compound & symmetry & system & theory & mean atomic volume [Å3/atom] & experiment \\
\hline
monoclinic CoNbHfSi$_2$ & C2/m, no. 12 & +1.5% isotropic strain within the (010) plane & PBEsol & 14.7 & - \\
tetragonal NiMoNb$_2$Ti$_2$ & P4mm, no. 99 & - & SevenNet-l3i5 (machine-learned potential) & 16.1 & - \\
rhombohedral CaGeS$_2$O$_8$ & R$\bar{3}$m, no. 166 & - & PBEsol & 12.1 & - \\
rhombohedral Al$_7$P$_2$As$_4$Sb & R3m, no. 160 & external pressure of 4 GPa & PET-OMat-S (machine-learned potential) & 22.4 & - \\
orthorhombic BiAgRbCs & Ama2, no. 40 & - & HSE06 & 43.1 & - \\
face-centered cubic molybdenum & - & - & CHGNet 0.3.0 (machine-learned potential) & 16.2 & Mo (Im-3m): volume 15.59 Å³/atom (diffraction) \\
tetragonal LiPt$_3$Sr$_2$Sb$_4$ & P$\bar{4}$m2, no. 115 & - & PET-OMat-S (machine-learned potential) & 24.0 & - \\
tetragonal Zr$_2$LaKO$_6$ & P4/mmm, no. 123 & - & MACE-MPA-0 (machine-learned potential) & 14.5 & - \\
BaLaAlO4 & I4mm & - & PET-OMat-S (machine-learned potential) & 13.9 & - \\
orthorhombic PtSnO$_4$ & Cmmm, no. 65 & -1.5% isotropic strain within the (100) plane & HSE06 & 11.1 & - \\
cubic ZnNiC$_6$N$_6$ & Fm$\bar{3}$m, no. 225 & - & HSE06 & 19.5 & - \\
monoclinic tristrontium tungstate & C2/m, no. 12 & - & SevenNet-l3i5 (machine-learned potential) & 15.5 & - \\
Au2Pb5 & R-3m & at 1.5 GPa & PET-OMAD-S (machine-learned potential) & 27.7 & - \\
tetragonal RuYPO & P4/nmm, no. 129 & -0.5% isotropic strain within the (001) plane & SevenNet-0 (machine-learned potential) & 15.7 & - \\
BaCdTiSe4 & P21/m & - & r2SCAN & 29.4 & - \\
monoclinic Al$_2$GaIn$_3$As$_6$ & Cm, no. 8 & - & HSE06 & 25.4 & - \\
PdNi5 & P-62m & - & r2SCAN & 11.4 & - \\
tetragonal LaCaSe$_2$ & P4/mmm, no. 123 & +0.75% isotropic strain within the (001) plane & LDA & 26.3 & - \\
AgAuIn4 & Amm2 & - & r2SCAN & 23.1 & - \\
monoclinic C$_6$H$_4$BCl$_3$N$_2$S & C2/m, no. 12 & - & r²SCAN+D3(BJ) & 14.0 & - \\
orthorhombic In$_2$Ni$_5$ & Cccm, no. 66 & - & r2SCAN & 13.3 & - \\
tetragonal MnCaBaO$_4$ & I4mm, no. 107 & - & MACE-MPA-0 (machine-learned potential) & 14.1 & - \\
orthorhombic Al$_5$GaCo$_6$ & Cmmm, no. 65 & +0.5% isotropic strain within the (001) plane & SevenNet-0 (machine-learned potential) & 11.7 & - \\
trigonal BeCdPb$_2$Se$_4$ & P3m1, no. 156 & - & PET-MAD-S 1.6 (machine-learned potential) & 29.7 & - \\